When HfAuAg2 [I4/mmm] is calculated with PBEsol, the orientationally averaged ρλ figure of merit is 13.07 10⁻¹⁶ Ω m², the ρ_0λ within the basal plane is 10.84 10⁻¹⁶ Ω m², the ρ_0 × λ (∥ c) is 22.21 10⁻¹⁶ Ω m², the VRH Poisson's ratio is 0.363, the v_L (polycrystal) is 3.856 km/s and the v_t (polycrystal) is 1.786 km/s. We ran LDA on B2Al3As5 [I-4m2] and found that its volume per atom is 18 Å^3/atom. We ran HSE06+BSE on Lu2C3N6 [R32] (remark: doubtful) and found that its ground-state direct-exciton binding energy is 0.857 eV, its lowest dipole-allowed exciton energy is 4.143 eV and its refractive index n at 589 nm with electron-hole interaction is 2.103. We ran mBEEF on Na2MoOBr5 [I4mm] (remark: not the ground state; doubtful: it relaxed to a cell whose proportions differ from the given one's by over 8%) and found that its volume per atom is 33 Å^3/atom. When NaScAs2O7 [C2] is calculated with DD-RSH-CAM, the calculated E_g (direct) is 8.205 eV. When SrLaAuIn [F-43m] is calculated with PET-MAD-S 1.6 (machine-learned potential), the v_L (polycrystal) is 3.121 km/s, the v_t (polycrystal) is 1.552 km/s and the Debye temperature (elastic) is 168.9 K. We ran GAM on NiAs-type NbS (started as NiAs type) and found that its volume per atom is 15 Å^3/atom. Measurements on NbS (P63/mmc) find a volume of 15.42 Å³/atom (diffraction). When Nb3Ru [Fm-3m] is calculated with SCAN, the electronic DOS in a window of about ±0.2 eV centered on the Fermi energy is 0.564 states/eV per atom and the Fermi-surface average of v_F is 5.521 10⁵ m/s.